{"compound": "K3LiMg2Ge2O8", "space_group": "Pca21", "system": "temperature: 300", "method": "r²SCAN+rVV10", "share of the heat-carrying phonons' scattering that is by four-phonon collisions at 300 K by the Boltzmann equation in r2SCAN [%]": 23.0, "free path beyond which half of the heat is carried at 300 K by the Boltzmann equation in r2SCAN [nm]": 20.3}
{"compound": "orthorhombic Be1 F4 Fe1", "space_group": "Cmcm, #63", "method": "HSE06 hybrid DFT", "theoretical least direct gap [eV]": 4.32}
{"compound": "hexagonal B1 Mo1 O3", "space_group": "P6322, #182", "method": "r²SCAN+U", "free path beyond which half of the heat is carried at 300 K by the Boltzmann equation in r2SCAN+U [nm]": 74.7, "share of the heat-carrying phonons' scattering that is by four-phonon collisions at 300 K by the Boltzmann equation in r2SCAN+U [%]": 3.0}
{"compound": "hexagonal Ti5Si3", "method": "r2SCAN meta-GGA", "spin polarisation of the current, negative for the minority spin [%]": 0.00, "lowest plasma frequency of any direction [eV]": 2.26, "highest plasma frequency of any direction [eV]": 3.12, "resistivity times mean free path [10⁻¹⁶ Ω m²]": 21.9, "resistivity times mean free path, along the best axis [10⁻¹⁶ Ω m²]": 16.1, "resistivity times mean free path, along the worst axis [10⁻¹⁶ Ω m²]": 26.7}
{"compound": "tetragonal Au5 Li1 Si1", "space_group": "P4/mmm, #123", "method": "r2SCAN meta-GGA", "shear modulus [GPa]": 32, "Young's modulus [GPa]": 88}
{"compound": "K4Ag2InAlAs4", "space_group": "C2/m", "method": "r2SCAN meta-GGA", "formation energy [eV/atom]": -0.5}
{"compound": "orthorhombic B6 Li1 Si1", "space_group": "Cmce, #64", "method": "Meep, on r²SCAN+rVV10 with the gap of HSE06", "efficiency of a flat lens's zone at 633 nm [%]": 79}
{"compound": "rhombohedral Ni4 Si1 Te2", "space_group": "R-3m, #166", "system": "(0001) surface, non-spin-polarized", "method": "r2SCAN meta-GGA", "surface energy [J/m2]": 0.1}
{"compound": "cubic Al1 Cu1 Ga1", "space_group": "F-43m, #216", "method": "r²SCAN, for the best-conducting or the mean polarisation", "remark": "above a zero of ε1 at 1.97 eV that is too damped to count", "energy of the lowest plasmon for the best-conducting or the mean polarisation [eV]": 15.02}
{"compound": "monoclinic Pt2 S1 Se1 Sn2", "space_group": "P21, #4", "method": "r2SCAN meta-GGA", "formation energy [eV/atom]": -0.6}
{"compound": "CrTiVO6", "space_group": "Pc", "system": "double counting: following, bands: r2scan, kelvin: 600, wavelength: 633", "method": "r²SCAN+DMFT at 600 K with no U on the anions, paramagnetic, at long wavelengths", "long-wave refractive index by DMFT": 2.68}
{"compound": "ferroelectric orthorhombic HfO2", "expt.": "HfO2 (monoclinic, P21/c): smallest direct gap = 5.61 eV (powder, 300 K, diffuse reflectance); HfO2 (tetragonal, P42/nmc): density = 10 g/cm³", "method": "HSE06 hybrid DFT", "theoretical least direct gap [eV]": 6.35, "density [g/cm³]": 10.46, "energy above competing phases [meV/atom]": 24}
{"compound": "AuCu3-type LuGa3", "expt.": "formation enthalpy = -209 kJ/mol (high-temperature direct synthesis calorimetry)", "method": "DFT (PBEsol)", "formation energy [eV/atom]": -0.5}
{"compound": "orthorhombic Au1 Hg2 O4 P1", "space_group": "Pbam, #55", "system": "(110) surface", "method": "r2SCAN meta-GGA", "surface energy [J/m2]": 0.4}
{"compound": "tetragonal Ga2 Ge1 P4 Zn1", "space_group": "I-42m, #121", "method": "r²SCAN+rVV10", "magnetic moment [μB/atom]": 0.0}
{"compound": "orthorhombic F1 O3 V2", "space_group": "Pmma, #51", "method": "r²SCAN+U", "bulk modulus [GPa]": 174}